DFT results

According to GGA-PBEsol, a (0 0 1) slab of NbIrSi in Pnma, orthorhombic (14.5 Å thick layer) has a workfunction of 4.37 eV.
At the GGA-PBEsol level, the (110) surface of CoCuAl in F-43m (3.9 Å film) shows a workfunction of 4.37 eV.
According to GGA-PBEsol, a (0 0 1) slab of LiAlSi in P4/nmm, tetragonal (6.6 Å thick layer) has a workfunction of 3.22 eV.
According to DFT-LDA, a (0 0 1) slab of MgCuO₂ in I4₁/amd, tetragonal (9.1 Å thick layer) has a workfunction of 4.87 eV.
According to vdW-DF2, a 2D form of LaGaTe₃ in P3m1, trigonal (layer number N = 1) (remark: doubtful) has a workfunction of 4.85 eV.
At the DFT-LDA level, the (0001) surface of GaP in R-3m (12.6 Å film) shows a workfunction of 4.69 eV. When GaP (F-43m) is measured, the work function is 4.7 eV.
According to r2SCAN+rVV10, a (1 0 0) slab of YPd₂Sb₂ in P4/nmm, tetragonal (6.7 Å thick layer) has a workfunction of 3.98 eV.
According to GGA-PBE, a (1 1 0) slab of Li₃In in Fm3̄m, cubic (7.0 Å thick layer) has a workfunction of 3.44 eV.
According to GGA-PBEsol, a slab model of the (112̄0) surface of LiSn₂As₂ (≈8-Å-thick layer) has a workfunction of 4.10 eV.
At the r2SCAN+D3(BJ) level, a (1 0 0) slab of SrAg₂Si₂ in I4/mmm, tetragonal (6.6 Å thick layer) shows a workfunction of 3.82 eV.
At the GGA-PBE level, a (1 0 0) slab of Sc₃In₂N₅ in C2/m, monoclinic (4.6 Å thick layer) shows a workfunction of 5.03 eV.
According to DFT-LDA, a (1 0 0) slab of B₃Sb₂As in Imm2, orthorhombic (5.4 Å thick layer) has a workfunction of 5.40 eV.
At the PBE+D3(BJ) level, a 2D form of 1T'-MoTe₂ (2 monolayers) shows a workfunction of 4.43 eV. Experimentally, MoTe2 (1T' (monoclinic), P21/m) has a work function of 4.5 eV (film, UPS).
According to r2SCAN meta-GGA, a 2D form of Nb₂S₃Te in Pmn2₁, orthorhombic (2 monolayers) (remark: doubtful) has a workfunction of 5.89 eV.
At the DFT-LDA level, a (0 0 1) slab of pyrite-type CuS₂ (11.5 Å thick layer) shows a workfunction of 5.36 eV.
According to GGA-PBEsol, a neutral vacant gallium site (Vac_Ga) (next to 1 Ga and 3 S) in a sheet of Ga₂SeS (supercell size: 36 atoms) (remark: doubtful) has a workfunction of 5.62 eV.
At the GGA-PBE level, a (101̄0) slab of NbMn in R3̄m, rhombohedral (6.0 Å thick layer) (remark: doubtful) shows a workfunction of 4.00 eV.
At the r2SCAN meta-GGA level, a (0 0 1) slab of Ta₂NbC₃ in Immm, orthorhombic (9.4 Å thick layer) shows a workfunction of 3.96 eV.
At the GGA-PBEsol level, a slab model of the (101̄0) surface of Ta₂C (≈11-Å-thick layer) shows a workfunction of 3.70 eV.
At the LDA+SOC level, the (100) surface of AlWMo in I4mm (8.1 Å film) shows a workfunction of 4.33 eV.
According to r2SCAN meta-GGA, the (010) surface of PtNiGeSi in Pmc21 (11.9 Å film) has a workfunction of 4.68 eV.
According to r2SCAN+rVV10, a scandium dopant on a titanium site (Sc_Ti) in a sheet of Ti₃SnS₈ (1 out of 9) has a workfunction of 6.68 eV.
According to PBEsol+D3, a (1 1 0) slab of SnP in I4mm, tetragonal (8.1 Å thick layer) has a workfunction of 4.37 eV.
According to GGA-PBE, a (1 0 0) slab of ScVGe₂ in Pmn2₁, orthorhombic (3.7 Å thick layer) has a workfunction of 4.14 eV.
According to GGA-PBE, a (1 1 0) slab of L21 TiCo₂Sn (8.5 Å thick layer) has a workfunction of 3.97 eV.
According to GGA-PBEsol, a slab model of the (111) surface of NiSi₂ (≈9-Å-thick layer) has a workfunction of 4.54 eV.
According to GGA-PBE, a 2D form of graphite (C) in P6₃/mmc, hexagonal (2 monolayers) has a workfunction of 4.29 eV. In experiments on C (P63/mmc), the work function is 4.8 eV (film, 7 layers, Kelvin probe force microscopy in ultra-high vacuum).
At the GGA-PBE level, a sheet of ZrSnS2Se2 (remark: doubtful) shows a workfunction of 6.15 eV.
According to GGA-PBE, a (0 1 0) slab of FeB-type HfSi in Pnma, orthorhombic (3.8 Å thick layer) has a workfunction of 4.21 eV.
According to GGA-PBE, the (11-20) surface of IrNi3 in R-3m (7.8 Å film) has a workfunction of 4.59 eV.
At the GGA-PBE level, a (112̄0) slab of ZrMoN₂ in P6̄m2, hexagonal (4.5 Å thick layer) shows a workfunction of 3.49 eV.
According to GGA-PBEsol, a (1 1 0) slab of Li₄SrN₂ in I4₁/amd, tetragonal (4.0 Å thick layer) has a workfunction of 2.92 eV.